First-principles data

Task: estimate the DFT (r2SCAN) result for TiSn5In2O2 (I4/mmm, No. 139).
Answer: heat of formation -0.3 eV atom⁻¹

Q: What does r²SCAN+D3(BJ)+SOC give for RbCsIn2Se4 (P-6m2) (remark: doubtful)?
A: The directionally averaged hole effective mass (harmonic mean) is 0.697 m_0.

Task: estimate the DFT (r2SCAN) result for AlIn3N2PAs (Pm, No. 6).
Answer: mass density 5.467 g/cm³, average nearest-neighbor distance ⟨d_NN⟩ 2.204 Å, unit cell dimension a 5.372 Å, cell length b 3.694 Å, length of lattice vector c 7.736 Å and conventional-cell β 90.20 degrees

Task: estimate the OFR2 result for BaYB2O6 (R-3, No. 148).
Answer: density of states within about 0.2 eV of the Fermi energy 0.867 states/eV per atom

Task: estimate the SevenNet-0 (machine-learned potential) result for La2InAl (Fm-3m).
Answer: wavenumber of the lowest-lying optical phonon at the Brillouin zone centre (negative if imaginary) 68.59 cm⁻¹

Q: What does hybrid DFT (HSE06) give for Ba2Al7Sn (P-4m2, No. 115)?
A: The heat of formation is -0.3 eV atom⁻¹.

Q: What does HISS give for AgMn2GaTe4 (I-42m, No. 121) (on the lattice of AgMn2InTe4)?
A: The calculated E_g^dir is 2.408 eV and the largest atomic spin magnetic moment is 4.704 Bohr magnetons.

Q: What does DFT (PBEsol) give for ZrTi3Cu4 (P4mm) (on the lattice of ZrTi3Au4)?
A: The e-ph resistivity at 300 K (I ∥ ab) is 33.95 μΩ-cm, the ρ_ph(300 K) along c is 46.92 μΩ-cm and the electron mean free path (EMFP) at 300 K is 3.942 nm.

Experimentally, BeO (bromellite (wurtzite type), P63mc) at ambient pressure has a refractive index of 1.719 (at 589 nm). Experimentally, BeO (wurtzite, P63mc) at ambient pressure has an exciton binding energy of 175 meV.
Q: What does HSE06+BSE give for alpha-beryllium monoxide (at 4 GPa)?
A: The binding energy E_b of the lowest-energy direct exciton is 0.672 eV, the lowest dipole-allowed exciton energy is 9.051 eV and the BSE refractive index at 589 nm is 1.790.

Q: What does DFT (PBEsol) give for tantalum monoarsenide (TaAs) (I4_1md, No. 109)?
A: The cell volume per atom is 17 Å^3/atom.

Q: What does DFT (PBEsol) give for Sc2SiGeO7 (Cm, No. 8) (-0.75% biaxial strain in the (001) plane)?
A: The wavenumber of the lowest-lying optical phonon at the Brillouin zone centre (negative if imaginary) is 115.7 cm⁻¹, the average high-frequency dielectric constant is 3.737 and the static refractive index n(0) averaged over directions is 1.933.

Task: estimate the PET-OMat-S (machine-learned potential) result for HfZrN2 (P63/mmc).
Answer: cell volume per atom 12 Å^3/atom

In the lab, unstrained Mg2Si (antifluorite, Fm-3m) shows a smallest direct gap of 2.27 eV (E0 transition at k = 0, tentative assignment, electroreflectance).
Task: estimate the AM05 result for beta-dimagnesium silicide (+2% biaxial strain in the (111) plane) (remark: doubtful: the gap is so narrow that the bands may be crossed or inverted).
Answer: calculated E_g^dir 1.593 eV

Q: What does DFT (r2SCAN) give for CoPt8 (I4/mmm, No. 139) (at 15 GPa)?
A: The cell volume per atom is 14 Å^3/atom.

Q: What does hybrid DFT (HSE06) give for SrCaRh3Mg (R3m)?
A: The highest Γ-point phonon frequency of the simulation cell is 318.5 cm⁻¹ and the E_mix (ref. Ca2Rh3Mg and Sr2Rh3Mg, both R-3m) is 9.094 meV atom⁻¹.

Q: What does DFT (PBEsol) give for Ba3O2Se (P-3m1, No. 164)?
A: The C13 is 42.48 GPa, the C33 is 94.86 GPa, the C44 is 36.46 GPa, the Poisson's ratio (Hill) is 0.298, the speed of sound (longitudinal, polycrystalline) is 4.079 km s⁻¹ and the polycrystalline shear wave velocity is 2.190 km s⁻¹.

Q: What does mBEEF give for LiCuF2 (R-3m, No. 166)?
A: The calculated energy band gap is 2.2 eV.

Task: estimate the vdW-DF2 result for KTlH2Br4 (I422, No. 97).
Answer: cell volume per atom 30 Å^3/atom

Q: What does DFT (PBEsol) give for Ta2NbIrNi2 (I4mm, No. 107)?
A: The cell volume per atom is 14 Å^3/atom.

Q: What does DFT (PBEsol) give for KNa2TlBrCl3 (Pm, No. 6) (+3% biaxial strain in the (001) plane, other dimensions held) (remark: without LO-TO splitting)?
A: The highest optical phonon frequency at Γ is 155 cm⁻¹.

Q: What does rVV10 give for PtNO2F6 (Cmmm, No. 65) (remark: without LO-TO splitting)?
A: The highest optical phonon frequency at Γ is 2312 cm⁻¹.

Q: What does DFT (r2SCAN) give for SrLaNi2N2 (P-4m2, No. 115)?
A: The density of states within about 0.2 eV of the Fermi energy is 0.257 states/eV per atom, the electron spin polarization in an energy window around E_F is -64.14 % and the largest atomic spin magnetic moment is 0.448 Bohr magnetons.

Task: estimate the optB88-vdW result for HfTiSe2Te2 (P2/m, No. 10).
Answer: cell volume per atom 27 Å^3/atom

Q: What does DFT (PBEsol) give for Ru3CoNi2 (Pmmm) (on the lattice of Fe3CoNi2)?
A: The density of states within about 0.2 eV of the Fermi energy is 1.251 states/eV per atom, the electron spin polarization in an energy window around E_F is -5.13 % and the largest atomic spin magnetic moment is 0.675 Bohr magnetons.

Q: What does HSE12 give for LiCa2NTe (P4/mmm, No. 123)?
A: The calculated E_g^dir is 1.616 eV.

As measured, BiAsO4 (I41/a) has a volume of 12.58 Å³/atom (diffraction).
Task: estimate the DFT (LDA) result for tetrarooseveltite (bismuth orthoarsenate).
Answer: cell volume per atom 12 Å^3/atom

Q: What does r²SCAN+SOC give for SrAlAuS3 (Cmcm, No. 63)?
A: The cell volume per atom is 22 Å^3/atom.

Q: What does PET-OMAD-S (machine-learned potential) give for ScZr5 (P-62m)?
A: The G_VRH is 34.44 GPa, the VRH Young's modulus is 90.69 GPa, the C11 is 127.5 GPa, the C12 is 56.77 GPa, the C13 is 56.46 GPa and the C33 is 149.7 GPa.

Task: estimate the hybrid DFT (HSE06) result for CsRbHCl (R3m, No. 160) (remark: without LO-TO splitting).
Answer: highest optical phonon frequency at Γ 543 cm⁻¹

Measurements on unstrained GaN (2H, P63mc) find a band gap of 3.39 eV (direct).
Q: What does DSH give for NaCl-type gallium mononitride (-2% biaxial strain in the (111) plane)?
A: The calculated E_g^dir is 4.688 eV.

Q: What does DFT (PBEsol) give for CaPdAs2O6 (R3, No. 146) (remark: doubtful: the cell may not be fully relaxed)?
A: The m_e* is 1.07 m_0.

Q: What does r²SCAN+D3(BJ) give for K2PdS2 (Immm, No. 71)?
A: The static dielectric constant is 8.